Calculated properties

## RhCaO (#131)
PBEsol+DMFT results
calculated band gap Eg: 0.0 eV

## VSiC2 (#156), -1% uniaxial strain parallel to [11-20]
HSE06 results
calculated band gap Eg: 0.0 eV

## ZnSr2AsSb (#36)
PBEsol results
remark: doubtful: the gap is so narrow that the bands may be crossed or inverted
calculated band gap Eg: 0.1 eV

## rosiaite (lead metaantimonate), under biaxial strain of -4.5% in the (0001) plane, other dimensions fixed
LDA results
calculated band gap Eg: 1.8 eV
lab value: unstrained PbSb2O6 (P-31m): band gap 3.54 eV (powder, UV-vis diffuse reflectance)

## Pt2Fe5 (#12)
LDA results
calculated band gap Eg: 0.0 eV

## Bi2Pb2S7 (#74)
HSE06 results
calculated band gap Eg: 0.0 eV

## SnZn2SeS2 (C2/m)
r²SCAN-L results
calculated band gap Eg: 0.4 eV

## Zn2Be4Se5Te (#156), +1% (0001) biaxial strain
evGW0@r²SCAN results
calculated band gap Eg: 3.4 eV

## Zn6Ba5 (#187)
HSE06 results
calculated band gap Eg: 0.0 eV

## Sc2GeTe (#164)
BEEF-vdW results
calculated band gap Eg: 0.0 eV

## Al5Ti4Cu (#123)
HSE06 results
calculated band gap Eg: 0.0 eV

## β-beryllium oxide, -3% uniaxial strain parallel to [100]
r²SCANh results
calculated band gap Eg: 9.2 eV
lab value: unstrained BeO (P63mc): band gap 10.6 eV

## AuPd2Te6 (#163)
HISS results
calculated band gap Eg: 0.0 eV

## yttrium pentaphosphide (#11), +2% uniaxial strain parallel to [100]
M06-2X results
calculated band gap Eg: 2.7 eV

## NbK3O2SeS (#35)
mTASK results
calculated band gap Eg: 4.5 eV

## Cu6MnMo (#187), lattice fixed to that of MoMnCo6
HSE06 results
calculated band gap Eg: 0.0 eV

## SnZrHf2S8 (#1), ordered P1 structure
PBE0 results
calculated band gap Eg: 2.2 eV

## PtCoRhTa (#47), +1% strain along [001], no Poisson relaxation
r2SCAN results
calculated band gap Eg: 0.0 eV

## Ag2CoLa4 (#12), at 8 GPa
PBEsol results
calculated band gap Eg: 0.0 eV

## GeCl3 (R-3), at 2 GPa
PBEsol0 results
calculated band gap Eg: 5.6 eV

## Ti3InN (Pm-3m)
LDA results
calculated band gap Eg: 0.0 eV

## AuLaTe2 (#166)
HISS results
calculated band gap Eg: 1.8 eV

## PdZr (#129)
rev-vdW-DF2 results
calculated band gap Eg: 0.0 eV

## sodium bismuth sulfide (#166), initial structure: R-3m
LDA results
calculated band gap Eg: 1.3 eV
lab value: NaBiS2 (alloy, Fm-3m): band gap 1.4 eV (nanostructure, optical absorption)

## Ni3Pt2Mo3Mn2 (#123), +2% (110) biaxial strain
BEEF-vdW results
calculated band gap Eg: 0.0 eV

## MnLi2Cl4 (#121), +1.6% (001) biaxial strain
LDA results
calculated band gap Eg: 2.3 eV

## TiTa2Si2C5 (#156), at 20 GPa
HSE06 results
calculated band gap Eg: 0.0 eV

## Zn2Ni3Pt3 (#47)
optB86b-vdW+SOC results
calculated band gap Eg: 0.0 eV

## Sc2S2Se (#71), +3% shear, axes [001] and [100]
DD-RSH-CAM results
calculated band gap Eg: 2.4 eV

## stibnite-type bismuth(III) sulfide, -3% uniaxial strain parallel to [001]
M06 results
calculated band gap Eg: 2.7 eV
lab value: unstrained Bi2S3 (Pnma): band gap 1.3 eV (298 K)

## C12H12Cl4AuN2 (P-1)
N12 results
remark: doubtful: a missing or small moment may come from starting with too little spin, or none
calculated band gap Eg: 0.0 eV

## IrBaK2O4 (#119), +2% (001) biaxial strain
M06-SX results
calculated band gap Eg: 3.0 eV